Calculated properties

- MgHg2Zn3O6 [C2], (100) surface, 15.2-Å-thick slab: DFT (PBEsol) avg. NN distance rNN 1.979 angstrom, distance between the top and bottom atomic planes of the slab 13.57 angstrom, minimum distance between any two atoms 1.864 angstrom
- BaPtSi [P213], Au substituting for Pt, 1 in 8: DFT (PBE) a-axis length 6.722 angstrom, mean dopant-site bond length (CN = 3) 2.502 angstrom, relative change in volume per atom 0.691 %
- WSTe [R3m], free-standing 2D crystal, 1-layer slab: DFT (LDA) (remark: doubtful) IP 5.94 eV
- LuGa3, (111) film, about 10 Å thick: DFT (PBEsol) workfunction 3.97 eV
- MoSeS [C2/m], point defect Te(S) (site 2 of 2), 1 of 8 replaced: PBE+D3(BJ) calculated widest DOS gap near the Fermi level EF 0.708 eV, calculated energy separation between the highest filled and lowest empty states 0.708 eV; vs experiment: MoSeS (Janus 1H monolayer, P3m1): optical gap 1.75 eV (monolayer, 77 K, photoluminescence)
- InGa5As6 [Cm], (010) surface, 18.6-Å-thick slab: PET-MAD-S 1.6+D3(BJ) (machine-learned potential) surface energy 0.80 J/m²
- rock-salt LiCl [Fm-3m], (110) surface, 3.6 Å film: PBE+D3(BJ) IP 7.00 eV
- TiMoNH [R3m], (11-20) surface, 5.9-Å-thick slab: DFT (PBE) workfunction 3.46 eV
- Au3AlGa2Te6 [Cm]: PET-MAD-S 1.6 (machine-learned potential) ΔEf -0.23 eV atom⁻¹
- Ni2TiO4 [Fd-3m]: LAK net magnetization 0.57 Bohr magnetons per atom
- KNbO3 [Pm], neutral Li interstitial, 30-atom cell, from the pure elements: DFT (PBEsol) (remark: doubtful: a reported test of magnetic order or of stability may not show what is said of it) formation energy E_f -0.63 eV
- rutile WO2 [P42/mnm], (100) surface, 7.4-Å-thick slab: DFT (PBEsol) surface energy 1.89 J/m²
- HfTiN [Cmmm], (010) surface, 3.7 Å film: MACE-MPA-0 (machine-learned potential) surface energy 2.23 J/m²
- In2GaAl3Sb6 [Cm]: DFT (r2SCAN) a-axis length 14.75 angstrom, b-axis length 4.453 angstrom, lattice constant c 12.60 angstrom, conventional unit cell angle β 115.2 deg
- B4N3P [R-3m], free-standing 2D crystal, number of layers: 5: HSE06@PBE (remark: doubtful) IP 6.52 eV
- IrPtGeSi [Pmc21], (010) surface, 12.2-Å-thick slab: DFT (PBEsol) surface energy 2.14 J/m²
- W2Se3S [Cm], sheet, 2 layers: r2SCAN+D3(BJ) cleaving energy 0.47 J/m²
- ordered MoSe1.5Te0.5 [Pmn21], point defect Te(Se)^{0} (site 2 of 3), 24 atoms per supercell, pure elements as reference: MACE-MPA-0+D3(BJ) (machine-learned potential) formation energy E_f 0.68 eV
- MgCdZnO3 [Imm2], (100) surface, 8.3 Å film: DFT (PBEsol) electron affinity (EA) 4.53 eV
- ε-Cu3Sn [Pmmn], (100) surface, 6.4-Å-thick slab: DFT (LDA) workfunction 4.76 eV
- rocksalt NbC, point defect Ta(Nb), 1 of 16 replaced: DFT (r2SCAN) energy of substitution -0.08 eV
- Ba2Sn [Pnma], point defect Cd(Sn), 1 of 8 replaced: DFT (PBEsol) (remark: doubtful: the moment doesn't fit the electron count, so bands are partly filled on this k-mesh) M_tot per cell 1.76 μB, highest spin moment of any atom 0.094 μB
- Al2InNP2 [Pm]: DFT (r2SCAN) nearest-neighbor distance averaged over In atoms 2.215 angstrom, nearest-neighbor distance averaged over Al atoms 2.042 angstrom
- zincblende TiC [F-43m], (110) surface, 11.6-Å-thick slab: LAK IP 3.72 eV
- AuCuSn8 [C222], (010) surface, 18.3 Å film: DFT (LDA) (remark: doubtful) DOS within ~0.2 eV of EF 0.507 states/eV per atom
- ordered Zr0.25Ti0.75N [C2/m], (010) surface, 6.1-Å-thick slab: DFT (PBE) (remark: doubtful: it includes the strain energy of another functional's geometry) surface energy 2.75 J/m²
- ScInN2 [Pmmn], (010) surface, 4.6 Å film: DFT (PBE) electron affinity (EA) 2.97 eV
- Ti8C5 [R-3m], point defect Se(C) (site 3 of 3), 1 of 10 replaced: LAK DOS within ~0.4 eV of EF 0.444 states/eV per atom
- tungstenite (WS2) [P63/mmc], free-standing 2D crystal, 1-layer slab: DFT (LDA) calculated VBM–CBM gap 2.05 eV; vs experiment: WS2 (2H monolayer, P63/mmc): optical gap 2.04 eV (monolayer, film, 280 K, photoluminescence)
- Ti5C2N3 [C2/m], (100) surface, 17.5-Å-thick slab: DFT (PBE) avg. NN distance rNN 2.067 angstrom, distance between the top and bottom atomic planes of the slab 16.36 angstrom, minimum distance between any two atoms 1.916 angstrom
- YLuSe2F2 [R-3m]: DFT (PBE) volume per atom 21.0 Å³/atom
- ordered W0.5Mo0.5Si2, (100)-oriented film, ~8 Å slab cut parallel to the {001} planes of the tetragonal parent structure: LDA+SOC workfunction 4.62 eV